Computed values

Calculations on monoclinic ScIn4 (No. 11) (same cell size and shape as YIn4) with hybrid DFT (HSE06) yield a calculated band gap of 0.00 eV.
With DFT (PBEsol), we obtain for orthorhombic Fe2Co3MnNi2 (No. 65) (remark: not the ground state) a net moment of 1.32 μB/atom.
With DFT (PBEsol), we obtain for tetragonal AgAu2Sb (No. 123) (same cell size and shape as InAu2Sb) a mean distance to the nearest neighbour of 2.812 Å and a mean distance from the Ag site to its 6 nearest neighbours of 2.819 Å.
With DFT (PBEsol), we obtain for trigonal SnW3Se5Te3 (No. 156) (same cell size and shape as VW3Se5Te3) a density of states within about 0.4 eV of the Fermi level of 0.516 states/eV per atom.
With DFT (r2SCAN), we obtain for monoclinic Nb3WCo2Si4 (No. 5) a bulk modulus of 236 GPa.
With DFT (r2SCAN), we obtain for trigonal Hf2TiW3C2 (No. 156) ((0001) plane strained biaxially by +0.75%) a lattice constant a of 3.072 Å, a lattice constant c of 14.71 Å, a density of 13.54 g/cm³, a mean distance to the nearest neighbour of 2.361 Å, a shortest distance from W to its first shell of neighbours of 2.130 Å and a longest distance from W to its first shell of neighbours of 2.143 Å.
Calculations on tetragonal Mn2FePtPd2 (No. 99) (+3% axial strain in the [110] direction) with r2SCAN+rVV10 (remark: not the ground state) yield a reflectance at 589 nm of 51.80 %, a refractive index at 589 nm of 2.369, an extinction coefficient at 589 nm of 2.882, a refractive index at 193 nm of 1.074 and an extinction coefficient at 193 nm of 1.837.
Calculations on tetragonal BaAg2O2 (No. 141) with WC yield a calculated smallest direct gap of 1.716 eV.
With DFT (r2SCAN), we obtain for tetragonal SrRhAg2F8 (No. 119) (P = 2 GPa) a density of states within about 0.4 eV of the Fermi level of 0.373 states/eV per atom, a spin polarisation near the Fermi level of 87.36 % and a largest spin moment on one atom of 1.006 μB.
With DFT (r2SCAN), we obtain for orthorhombic CdP2 (No. 33) (P = 1 GPa) a hole mass (harmonic mean over directions) of 0.554 m_e.
Calculations on B2 IrAl (No. 221) (+3% axial strain along [110] at fixed cross-section) with MS1 (remark: doubtful) yield a density of states within about 0.2 eV of the Fermi level of 0.361 states/eV per atom and a mean Fermi velocity of 3.746 10⁵ m/s.
Calculations on rhombohedral PbBi2S4 (No. 166) ((0001) plane strained biaxially by -1%) with rev-vdW-DF2 yield a volume of 25.9 Å³/atom. Experiment gives unstrained PbBi2S4 (Pnma) a volume of 25.19 Å³/atom (diffraction).